formula, space group, case, functional, remark, result, experiment
Bi2O3, Pn-3m, -, LDA, -, calculated density 9.433 g/cm³; mean nearest-neighbour distance 2.370 angstrom; lattice parameter a 5.474 angstrom; mean Bi-site bond distance (CN = 6) 2.370 angstrom, "a = 5.45 Å (diffraction); Bi2O3 (bismite, P21/c): density = 9 g/cm³"
monoclinic BaBiO3, C2/m, +1.12% shear strain between [100] and [010], r²SCAN, -, mean nearest-neighbour distance 2.262 angstrom; d_min(Ba–first shell) 2.697 angstrom; longest Ba–X distance (X = first-shell neighbor) 2.890 angstrom, -
Hg6S5Se, P3m1, -, PBEsol, doubtful, enthalpy of formation -0.17 eV per atom, -
Bi2FeGaO6, R3, -, PBE, -, maximum atom-resolved spin moment 3.932 Bohr magnetons, -